Computed values

YTeF [Cmcm] by HISS => shear sound speed (polycrystalline) 2.158 km/s, Debye temperature from elastic constants 245.6 K
BaPdZn2Si [I4mm], +1.5% shear strain between [110] and [001] by r²SCAN (remark: without LO-TO splitting) => top zone-centre optical mode 268 cm-1
Bi3SbTe6 [Cm] by vdW-DF2 => V/N 40.4 Å³/atom
V3GaO8 [Cm], -2.4% uniaxial strain along [010] by r²SCAN => magnetization M 0.17 Bohr magnetons per atom
Pd5Sn7 [I4mm] by GGA-PBEsol => enthalpy of formation -0.46 eV atom⁻¹
Sc2SSe2 [R-3m] by r²SCAN+D3(BJ) => lowest q = 0 optical phonon frequency ν_opt (minus sign if imaginary) 68.67 cm-1
Sr2AuSb [Fm-3m] by r²SCAN => VRH Poisson's ratio 0.253, longitudinal sound velocity vl (polycrystalline) 3.314 km/s, shear sound speed (polycrystalline) 1.905 km/s, Debye temperature from elastic constants 201.2 K
Ta5Nb3Pt2 [Amm2] by GGA-PBEsol => mean density of states in a window of roughly ±0.4 eV centred on EF 1.016 states/eV per atom, shear modulus (VRH average) 56.06 GPa, isotropic Young's modulus in the Voigt–Reuss–Hill (VRH) scheme 154.7 GPa, ω_max(Γ) of the simulation cell 219.7 cm-1, mixing enthalpy with respect to Fmmm Nb4Pt and Fmmm Ta4Pt 2.284 meV atom⁻¹, VRH Poisson's ratio 0.380
Y3ZrSn2 [P-4m2] by PET-OMAD-S (machine-learned potential) => V/N 26.5 Å³/atom
BaAgIn2 [R3m] by r²SCAN => electrical resistivity at 300 K 29.8 μΩ cm
delta-Ni2Al3 by LDA => V/N 13.2 Å³/atom
MgGeO3 [C2/m] by r²SCAN => V/N 10.8 Å³/atom; vs experiment: MgGeO3 (C2/c): volume = 10.88 Å³/atom (293 K, diffraction)
PbWF6 [Fm-3m] by PET-MAD-S 1.6 (machine-learned potential) => enthalpy of formation -2.47 eV atom⁻¹
VTa3Nb2C3 [P3m1] by MS2 (remark: doubtful: it includes the strain energy of another functional's geometry) => enthalpy of formation -0.53 eV atom⁻¹
MnCo4Ga3 [R-3m], -3.6% biaxial strain in the (0001) plane, other dimensions held by PBEsol+DMFT => calculated energy band gap 0.00 eV
TiNb3C2N2 [I4/mmm] by HSE => calculated energy band gap 0.00 eV
ZrTaWMo [Pm] by r²SCAN+rVV10 => V/N 17.6 Å³/atom
BaCaAs2 [P-6m2], +2% uniaxial strain along [1-100] by mBJ => calculated energy band gap 0.64 eV
NaAgCaPbCl6 [R3] by r²SCAN => V/N 27.2 Å³/atom
Pb2CdSSe2 [Imm2] by vdW-DF3-opt2 => calculated energy band gap 0.30 eV
Sr4PbSe5 [I4/m] by HSE12s => calculated energy band gap 2.71 eV
Mg4Pd3In [P4/mmm] by PET-OMAD-S (machine-learned potential) (remark: doubtful: it relaxed to a cell whose proportions differ from the given one's by over 8%) => bulk modulus K 82 GPa
Y2CuZnP2O2 [P-4m2] by r²SCAN+rVV10 => V/N 15.7 Å³/atom
SnGe3O6 [R3] by rVV10 => enthalpy of formation -1.51 eV atom⁻¹
HfNbPtS6 [P3m1] by OFR2 => mean density of states in a window of roughly ±0.2 eV centred on EF 0.280 states/eV per atom
TiGaAl [P-6m2], on the lattice of ScGaAl by PBEsol+DMFT => calculated energy band gap 0.00 eV
MgY2B6 [P6/mmm] by GGA-PBEsol => bulk modulus K 164 GPa
HfIn2 [P4/mmm] by PET-MAD-S 1.6 (machine-learned potential) => lowest q = 0 optical phonon frequency ν_opt (minus sign if imaginary) 71.42 cm-1
AgMnInTe3 [P1], -1.5% biaxial strain in the (100) plane by WC => magnetization M 0.00 Bohr magnetons per atom
TiPd2Sb [P4/mmm] by GGA-PBEsol => electrical resistivity at 300 K 27.4 μΩ cm
Mn2STe [Pmn2_1], at 1.5 GPa by optB88-vdW => mean density of states in a window of roughly ±0.2 eV centred on EF 0.607 states/eV per atom, spin polarization near the Fermi level -50.10 %, largest on-site spin moment 4.288 μ_B
YLu2F3Br6 [C2/m], +1% uniaxial strain along [001] by rVV10 => V/N 27.7 Å³/atom